{"formula": "2H-BaMnO3", "sg": "P63/mmc", "xc": "r2SCAN", "magnetization M [μ_B/atom]": 0.60}
{"formula": "monoclinic VTaTe4", "sg": "P2/m", "xc": "PBE", "magnetization M [μ_B/atom]": 0.22}
{"formula": "Cr2I2ClBr3", "case": "nanosheet, strained +0.5% along both in-plane axes", "xc": "r2SCAN", "magnetization M [μ_B/atom]": 0.75}
{"formula": "rhombohedral InAsNi2O6", "sg": "R3", "xc": "HSEsol", "magnetization M [μ_B/atom]": 0.00}
{"formula": "PdFe", "sg": "R-3m", "xc": "LDA", "magnetization M [μ_B/atom]": 1.57, "observed": "Fe0.5Pd0.5 (alloy, Fm-3m): saturation moment per atom = 1.604 μB"}
{"formula": "Heusler MnNi2Ge", "sg": "Fm-3m", "xc": "r2SCAN", "magnetization M [μ_B/atom]": 1.09}
{"formula": "CaFe2TiO6", "sg": "R3", "xc": "PBE+U", "magnetization M [μ_B/atom]": 0.00}
{"formula": "Fe2Co5", "sg": "I4/mmm", "case": "-1.5% biaxial strain in the (001) plane", "xc": "r2SCAN", "magnetization M [μ_B/atom]": 2.07}